[DFT-r2SCAN] In4PSb3 (space group P-43m) (remark: doubtful: the gap is so narrow that the bands may be crossed or inverted): calculated smallest direct gap = 0.119 eV
[vdW-DF] M'-type O4TaY: calculated smallest direct gap = 4.324 eV [measured: O4TaY (C2/c): band gap = 5.0 eV (transmittance)]
[DFT-HSE06] O4ScTa (space group P-4m2), using the YTaO4 cell parameters: calculated smallest direct gap = 4.131 eV
[GW (G0W0@LDA)] h-BN, uniaxially strained by -3% along [1-100] (remark: doubtful: the cell may not be fully relaxed): calculated smallest direct gap = 5.041 eV [measured: BN (hexagonal (h-BN), P63/mmc): smallest direct gap = 6.45 eV (film, doped, 300 K, photocurrent excitation spectroscopy)]
[B3LYP] Cd3HgS2Se2 (space group Pmm2), -0.75% biaxial strain parallel to (100): calculated smallest direct gap = 1.585 eV
[optB88-vdW] WMoS3Te (space group P3m1), +1.6% biaxial strain in the (0001) plane (remark: doubtful: the gap is so narrow that the bands may be crossed or inverted): calculated smallest direct gap = 1.164 eV
[DFT (LDA)] rock-salt LiCl (space group Fm-3m): calculated smallest direct gap = 6.598 eV [measured: band gap = 9.4 eV (rock salt, mostly low-temperature values)]
[HSE06@PBE] Hf3O8Sn (space group P-4m2): calculated smallest direct gap = 4.002 eV
[DFT-PBEsol] rocksalt HLi, +2% (001) biaxial strain, out-of-plane dimension fixed: calculated smallest direct gap = 2.730 eV
[GW (G0W0@PBE)] antifluorite Li2O, -1% biaxial strain parallel to (111): calculated smallest direct gap = 8.029 eV
[DFT-HSE06] Ba2O6SnTi (space group P4/mmm): calculated smallest direct gap = 3.424 eV
[HSE06@PBE] Li2TaNbO6 (space group R3), +1% uniaxial strain along [0001]: calculated smallest direct gap = 5.481 eV
[vdW-DF2] anatase-type O2Sn (space group I41/amd), using the ZrO2 cell parameters: calculated smallest direct gap = 0.480 eV [measured: unstrained O2Sn (rutile, P42/mnm): band gap = 3.5 eV]
[DFT-r2SCAN] GeMgO3 (space group R32), -0.8% biaxial strain parallel to (11-20): calculated smallest direct gap = 3.962 eV [measured: unstrained GeMgO3 (Pbca): optical gap = 5.68 eV (polycrystal, 295 K, diffuse reflectance)]
[PBE0@PBE] Bi2Ca4O (space group I4/mmm), uniaxially strained by +3% along [001]: calculated smallest direct gap = 2.606 eV
[PBE+D3] AlBP2 (space group P3m1), on the lattice of GaBP2: calculated smallest direct gap = 1.223 eV